First-principles data

We ran r2SCAN meta-GGA on tetragonal MgC2 in #136 and found that its volume is 13 Å3/atom.

When tetragonal Pb5S2Se3 in #139 is calculated with r2SCAN meta-GGA, the volume is 28 Å3/atom.

We ran HSE06 hybrid DFT on cubic MoRuNiAl in #216 (remark: doubtful) and found that its volume is 14 Å3/atom.

We ran PET-OMat-S (machine-learned potential) on tetragonal TaNb5Si4 in #83 and found that its volume is 16 Å3/atom.

When orthorhombic In4PSb3 in #38 is calculated with r2SCAN meta-GGA, the volume is 33 Å3/atom.

When tetragonal HfZrSn2Te8 in #119 is calculated with r2SCAN meta-GGA, the volume is 35 Å3/atom.

When tetragonal Rh2NiIn4 in #139 is calculated with HSE06 hybrid DFT, the volume is 18 Å3/atom.

We ran HSE06 hybrid DFT on kesterite Ag2ZnSnTe4 and found that its volume is 32 Å3/atom.

When monoclinic AgAu3TeSe in #8 is calculated with r²SCAN+D3(BJ), the volume is 25 Å3/atom.

When ZrNi2Si2 in I4/mmm (-2.25% biaxial strain in the (110) plane) is calculated with HSE06 hybrid DFT, the volume is 13 Å3/atom. As measured, unstrained ZrNi2Si2 (I4/mmm) has a volume of 13.61 Å³/atom (diffraction).

We ran SOGGA11 on orthorhombic SrMgZn2Ga in #44 and found that its volume is 24 Å3/atom.

We ran r2SCAN meta-GGA on rhombohedral La2PAs in #166 and found that its volume is 29 Å3/atom.

We ran r2SCAN meta-GGA on trigonal HgCd5S2Te4 in #156 and found that its volume is 32 Å3/atom.

When AgCuHgSnTe4 in I-4 is calculated with r2SCAN meta-GGA, the volume is 32 Å3/atom.

When orthorhombic F in #69 (at 2 GPa) is calculated with DFT-LDA, the volume is 11 Å3/atom.

When LuInP2O8 in I-4m2 is calculated with PET-OMAD-S (machine-learned potential), the volume is 11 Å3/atom.

We ran rVV10 on orthorhombic Be2SeS in #74 and found that its volume is 18 Å3/atom.

We ran r²SCAN+SOC on orthorhombic Sn4S3Se in #47 and found that its volume is 25 Å3/atom.

When tetragonal IrCuGa4 in #123 is calculated with HSE06 hybrid DFT, the volume is 17 Å3/atom.

When monoclinic SrPb3O4 in #6 is calculated with rVV10, the volume is 19 Å3/atom.

We ran HSE06 hybrid DFT on tetragonal V5Mo2 in #139 and found that its volume is 14 Å3/atom.

We ran HSE06 hybrid DFT on TiTaC in I41md and found that its volume is 13 Å3/atom.

We ran r2SCAN meta-GGA on orthorhombic BaSr3H4P4 in #44 and found that its volume is 23 Å3/atom.

We ran r²SCAN+D3(BJ) on rhombohedral SiP in #166 (+1% biaxial strain in the (0001) plane) and found that its volume is 20 Å3/atom. In experiments on unstrained SiP (Cmc21), the volume is 20.64 Å³/atom (293 K, diffraction).

We ran DFT-LDA on 4H-Ge (-2.4% uniaxial strain along [11-20]) and found that its volume is 22 Å3/atom. Experimentally, unstrained Ge (Fd-3m) has a volume of 22.64 Å³/atom (298 K, diffraction).

When L12 Pt3In (+0.8% biaxial strain in the (111) plane) is calculated with DFT-LDA, the volume is 16 Å3/atom. In experiments on unstrained Pt3In (Pm-3m), the volume is 15.86 Å³/atom (diffraction).

We ran SevenNet-0 (machine-learned potential) on orthorhombic Sc2PdZn in #71 and found that its volume is 19 Å3/atom.

When tetragonal NbNi4 in #87 is calculated with MACE-MPA-0 (machine-learned potential), the volume is 12 Å3/atom.

When trigonal CsGaSbH in #156 is calculated with PET-MAD-S 1.6 (machine-learned potential), the volume is 28 Å3/atom.

When tetragonal LiAg3I4 in #121 (+3% biaxial strain in the (001) plane) is calculated with GGA-PBEsol, the volume is 33 Å3/atom.

We ran r2SCAN meta-GGA on trigonal Co2AlGe2 in #164 and found that its volume is 13 Å3/atom.

We ran r2SCAN meta-GGA on orthorhombic Cu2GeS2Te in #44 (at 12 GPa) and found that its volume is 18 Å3/atom.